pyrite-type CdSe2, (001)-plane biaxial strain: +2% by GLLB-SC -> calculated lowest direct bandgap 1.438 eV
SnGeSe2 in Pmn2_1, #31, (010)-plane biaxial strain: +1.6% by SCAN -> calculated lowest direct bandgap 1.032 eV
InGa2AlO6 in R3, #146, ε_[0001] = +1%, uniaxial by DFT-PBE -> calculated lowest direct bandgap 2.481 eV
Al3As2Sb in P3m1, #156, (0001)-plane biaxial strain: -0.5% by r2SCAN+D3(BJ) -> calculated lowest direct bandgap 0.873 eV
YInAl2N4 in R3m, #160, using the YInGa2N4 cell parameters by DFT-PBE -> calculated lowest direct bandgap 1.909 eV
Ga4P3Sb in Cm, #8 by PBE0+D3(BJ)-ATM -> calculated lowest direct bandgap 1.769 eV
NaAuBr2 in R-3m, #166, P = 2 GPa by GW (G0W0 from PBE) -> calculated lowest direct bandgap 2.258 eV
Si6Ge5Sn in P3m1, #156 by MS2 -> calculated lowest direct bandgap 0.620 eV
Mg2Hg2STe3 in Pmm2, #25 by r2SCAN+D3(BJ) -> calculated lowest direct bandgap 0.765 eV
GeSb2Se4, two-dimensional crystal, +2% in-plane uniaxial strain perpendicular to the shortest lattice vector by RPBE (remark: doubtful: the gap is so narrow that the bands may be crossed or inverted) -> calculated lowest direct bandgap 0.365 eV
sodium chloride by WC -> calculated lowest direct bandgap 5.058 eV [measured: band gap 8.75 eV (at an uncertain temperature)]
MgZnO2 in R3m, #160, (0001)-plane biaxial strain: +2.4% by DFT-PBEsol -> calculated lowest direct bandgap 1.365 eV [measured: MgZnO2 (alloy, P63mc): band gap 4.5 eV (film)]
trigonal selenium, ε_[11-20] = +1%, uniaxial by HSE06@PBE -> calculated lowest direct bandgap 1.718 eV [measured: unstrained Se (P3221): smallest direct gap 1.95 eV (at an unstated temperature)]
antimony triiodide in P6_3, #173, ε_[11-20] = -2.4%, uniaxial by HSE06@PBE -> calculated lowest direct bandgap 2.462 eV [measured: unstrained SbI3 (R-3): band gap 2.2 eV]
cubic HfO2 in Fm-3m, at 3 GPa by DFT-PBE -> calculated lowest direct bandgap 3.858 eV [measured: HfO2 (phase not stated) at ambient pressure: smallest direct gap 5.9 eV]
HfGe2SiO8 in P3, #143 by HSE06@PBE -> calculated lowest direct bandgap 6.138 eV
KNaAl2Te4 in I422, #97, ε_[001] = +3%, uniaxial by DFT-PBEsol -> calculated lowest direct bandgap 1.450 eV
GeC in P63/mmc, at 0.5 GPa by r2SCAN+D3(BJ) -> calculated lowest direct bandgap 0.725 eV
Zn2STe in P3m1, #156, P = 1.5 GPa by DFT-PBE -> calculated lowest direct bandgap 0.275 eV
GeSiCS, sheet by DFT (LDA) -> calculated lowest direct bandgap 1.236 eV
ZrMoO5 in Pm, +1% biaxial strain in the (010) plane by DFT (LDA) -> calculated lowest direct bandgap 1.453 eV
InAlO3 in P6_3/mmc, #194, (0001)-plane biaxial strain: +0.5% by GW (G0W0 from PBE) -> calculated lowest direct bandgap 4.358 eV
BaAl2SnO6 in R32, #155, P = 1.5 GPa by HSE06@PBE -> calculated lowest direct bandgap 1.678 eV
MgZn3Cd2O6 in Cm by HSE06@PBE -> calculated lowest direct bandgap 2.094 eV